First-principles data

Calculations on rhombohedral GaO3Sc (R-3c) with r2SCAN yield a formation energy of -2.84 eV/atom. With PBEsol, we obtain for double perovskite Ba2CaO6Te (remark: without LO-TO splitting) a highest zone-center phonon of 735 cm-1. In experiments on Ba2CaO6Te (Fm-3m), the highest zone-centre phonon is 748 cm⁻¹ (powder, Raman). Calculations on CdCr4O9 (P4/n) with PBE+U yield a largest spin moment on one atom of 2.290 μB. Calculations on trigonal CdMgO4Zn2 (P3m1) (external pressure of 4 GPa) with LDA yield a change in volume of -2.708 %. With r2SCAN, we obtain for WC-type NbN (P-6m2) (remark: doubtful: it includes the strain energy of another functional's geometry) an energy relative to the rocksalt structure of -229.4 meV/atom. With mBJ, we obtain for tetragonal lead titanate (P4mm) (+2% biaxial strain parallel to (110), zero out-of-plane strain) (remark: doubtful) an electron effective mass of 1.19 m_e. Calculations on rhombohedral In2N5Y3 (R-3m) with r2SCAN yield a hole mass (harmonic mean over directions) of 0.613 m_e. Calculations on rhombohedral As7BIn6 (R3m) with PBE yield a density of 5.287 g/cm³, a mean distance to the nearest neighbour of 2.552 Å, a lattice constant a of 4.262 Å, a lattice constant c of 73.32 Å and a mean distance from the B site to its 4 nearest neighbours of 2.416 Å. Calculations on orthorhombic O7TaY3 (Cmmm) (keeping the La3TaO7 lattice) with vdW-DF-cx (remark: doubtful) yield a hole mass (harmonic mean over directions) of 1.596 m_e. With MACE-MPA-0 (machine-learned potential), we obtain for hexagonal AgNb (P63/mmc) a formation energy of 1.12 eV/atom. With PBE+D3(BJ), we obtain for rhombohedral Se10SnTa4 (R3m) a volume of 21.9 Å³/atom. With r2SCAN, we obtain for cubic lithium aluminide (Fd-3m) (keeping the LiGa lattice) a density of states within about 0.2 eV of the Fermi level of 0.132 states/eV per atom. With PBE+D3(BJ), we obtain for Ta2WMoS8 (Pmm2) (+2.4% uniaxial strain along [100]) a density of states within about 0.4 eV of the Fermi level of 0.410 states/eV per atom, an energy relative to the unstrained cell of 6.279 meV/atom and a uniaxial stress, positive in tension of 4.602 GPa. With PBE, we obtain for rock salt cadmium sulfide a density of 5.766 g/cm³, a mean distance to the nearest neighbour of 2.750 Å, a lattice constant a of 5.501 Å and a shortest distance from Cd to another atom of 2.750 Å. When CdS (Fm-3m) is measured, a = 5.464 Å (powder). When CdS (wurtzite, P63mc) is measured, the density is 4.83 g/cm³. Calculations on trigonal Hg2SSe (P3m1) (-3% (0001) biaxial strain) with Stillinger-Weber (force field) (remark: without LO-TO splitting) yield a highest zone-center phonon of 346 cm-1. Calculations on Mn3SnAs (R-3m) with PBE (remark: not the ground state) yield a density of 6.414 g/cm³, a mean distance to the nearest neighbour of 2.453 Å, a lattice constant a of 5.500 Å, a lattice constant c of 10.62 Å and a mean distance from the As site to its 6 nearest neighbours of 2.378 Å.